Experimentally, PtS (P42/mmc) has a volume of 18.36 Å³/atom (diffraction). We ran DFT (PBE) on tetragonal PtS and found that its volume is 19.0 Å³/atom.
When Ga1 In3 Te4 [I422] ((001) plane strained biaxially by +2.25%, remaining dimensions unchanged) is calculated with DFT-LDA, the mean distance to the nearest neighbour is 2.977 Å, the shortest distance from Te to its first shell of neighbours is 2.812 Å and the longest distance from Te to its first shell of neighbours is 2.812 Å.
We ran PET-OMAD-S+D3(BJ) (machine-learned potential) on Au5 H1 I4 [I4/mmm] and found that its volume is 28.3 Å³/atom.
When ZrTiCo2Bi2 [P-4m2] (on the lattice of ZrTiCo2Sb2) is calculated with DFT (PBEsol) (remark: doubtful), the mean electronic relative permittivity is 20.29 and the long-wavelength refractive index (mean over directions) is 4.505.